Calculated properties

H₂KN in I4̄, tetragonal, P = 2 GPa / PET-OMat-S (machine-learned potential) / mean atomic volume: 16.5 Å3/atom; vs lab value: H2KN (P21/m) at ambient pressure: volume 13.86 Å³/atom (diffraction)
HfS₂ (hafnium sulfide) in P6₃mc, hexagonal / LDA / calculated band gap: 0.82 eV; vs lab value: HfS2 (P-3m1): band gap 1.96 eV
Zn3P2 in P-3m1 / r2SCAN / ΔHf: -0.13 eV/atom; vs lab value: Zn3P2 (P42/nmc): formation enthalpy -159.1 kJ/mol (298 K)
MgZn2O3 in P3m1, -2.4% biaxial strain in the (0001) plane / PET-MAD-S 1.6 (machine-learned potential) / strain-induced change in total energy: 9.794 meV per atom / average in-plane stress (tensile positive): -5.691 GPa
rhombohedral BaTiO3 in R3m, -1.5% uniaxial strain along [0001], other dimensions held / rigid-ion Morse (force field) (remark: doubtful) / strain-induced change in total energy: 3.112 meV per atom / longitudinal stress in uniaxial tension (+) or compression (−): -5.250 GPa
Se₂Te₂VW, two-dimensional (2D) nanosheet, +1.5% uniaxial strain along the shortest lattice vector / r²SCAN+rVV10 / calculated band gap: 0.00 eV
GaP₂Sb in P3m1, trigonal / vdW-DF-cx (remark: doubtful: it includes the strain energy of another functional's geometry) / ΔHf: 0.06 eV/atom
GeHfO₄ in Pmn2₁, orthorhombic / MACE-MPA-0 (machine-learned potential) / lowest zone-center optical phonon frequency (negative if imaginary): 89.93 cm⁻¹
GeS₄Sc₂ in I4̄m2, tetragonal / r2SCAN (remark: doubtful: it includes the strain energy of another functional's geometry) / ΔHf: -1.56 eV/atom
Sr2TiPbO6 in P4/mmm / PBEsol (remark: doubtful) / directionally averaged hole effective mass (harmonic mean): 0.526 mₑ
MnCoSb (manganese cobalt antimonide) in F4̄3m, cubic / PBE / mean atomic volume: 16.3 Å3/atom
VMo₂N₃ (vanadium molybdenum nitride) in R32, rhombohedral / PBEsol (remark: doubtful: it includes the strain energy of another functional's geometry) / ΔHf: -0.81 eV/atom
spinel Al₂S₄Zn, uniaxial [110] strain of +0.8% / PBE / ρ: 3.189 g/cc / average nearest-neighbour interatomic distance: 2.376 Å / minimum first-shell distance around Al: 2.424 Å / largest Al–ligand distance in the first coordination shell: 2.437 Å / mean lateral strain ε_lat: -0.211 %; vs lab value: unstrained Al2S4Zn (spinel, Fd-3m): density 3.3 g/cm³
Sb4TeSe in P-3m1, +2.25% uniaxial strain along [0001] / PBEsol / strain-induced change in total energy: 1.418 meV per atom / longitudinal stress in uniaxial tension (+) or compression (−): 0.835 GPa
NiBr₂ (nickel bromide), two-dimensional (2D) nanosheet, uniaxial ΔL/L0 = -1% along the in-plane direction orthogonal to a shortest lattice vector / PBE / electron affinity χ: 4.94 eV
CaHf₂O₅ (calcium hafnium oxide) in Cmcm, orthorhombic, biaxially strained by +1.5% in the (001) plane, cell otherwise fixed / r2SCAN / calculated smallest valence-to-conduction band gap at the same k-point: 5.232 eV
Na₃Sb (sodium antimonide) in P6₃/mmc, hexagonal, at the lattice parameters of Na₃As / SevenNet-l3i5 (machine-learned potential) (remark: without LO-TO splitting) / highest Γ-point phonon frequency: 233 cm⁻¹
GeSiO4 in I-4 / LDA (remark: doubtful: it includes the strain energy of another functional's geometry) / ΔHf: -2.41 eV/atom
GeSi₇ in Cm, monoclinic, P = 2 GPa / GFN1-xTB (tight binding) / mean atomic volume: 21.8 Å3/atom
AlAs in Pa-3 / PET-OMAD-S (machine-learned potential) / Hill-averaged shear modulus GH: 38.28 GPa / E_Hill: 96.40 GPa / elastic stiffness constant C11: 113.7 GPa / elastic stiffness constant C12: 43.26 GPa / elastic stiffness constant C44: 40.46 GPa / isotropic Poisson ratio (VRH): 0.259; vs lab value: AlAs (F-43m): shear modulus 42.4 GPa, Young's modulus 116 GPa, Poisson's ratio 0.27
LaBiAl₂O₆ (lanthanum bismuth aluminum oxide) in R32, rhombohedral / PBEsol / directionally averaged hole effective mass (harmonic mean): 1.841 mₑ
PbTiO₃ (lead titanium oxide) in R3m, rhombohedral / MACE-MPA-0 (machine-learned potential) / mean atomic volume: 13.0 Å3/atom; vs lab value: PbTiO3 (P4mm): volume 12.63 Å³/atom (diffraction)
KSnAs in P63/mmc / SevenNet-l3i5 (machine-learned potential) / lowest zone-center optical phonon frequency (negative if imaginary): -67.28 cm⁻¹
intermetallic Co₂TiAl₄ in Cm, monoclinic, uniaxial [001] strain of -0.75% / r2SCAN / mean atomic volume: 13.3 Å3/atom
BaSrTi₂O₆ (barium strontium titanium oxide) in P4mm, tetragonal, +0.8% biaxial strain parallel to (001) / r2SCAN / mean atomic volume: 12.5 Å3/atom
N₂SiZn in P3m1, trigonal, P = 6 GPa / PBE / lowest zone-center optical phonon frequency (negative if imaginary): 160.3 cm⁻¹
CoFeO₈Te₃ in C2, monoclinic / r2SCAN / largest atomic spin magnetic moment: 3.630 μ_B
Al₂AsP in R3m, rhombohedral / PBEsol / elastic stiffness constant C13: 42.20 GPa / elastic stiffness constant C33: 153.4 GPa / elastic stiffness constant C44: 37.39 GPa / isotropic Poisson ratio (VRH): 0.273 / Vickers hardness predicted by an empirical model: 6.415 GPa / longitudinal wave speed cL in a polycrystal: 6.659 km/s
GePtRuSi in Pm, monoclinic / PBE (remark: doubtful) / near-Fermi-level density of states (DOS, window half-width ≈ 0.2 eV): 0.148 states/eV per atom
Sr2HfZrO6 in P4/mcc, +1.5% biaxial strain in the (001) plane / PBE / out-of-plane strain normal to (001): -0.731 %
MoSe2, sheet, on the lattice of NbSe2 / PBEsol (remark: without LO-TO splitting) / highest Γ-point phonon frequency: 340 cm⁻¹
TaNbP₂ (tantalum niobium phosphide) in Imm2, orthorhombic / PBE / lowest zone-center optical phonon frequency (negative if imaginary): 158.9 cm⁻¹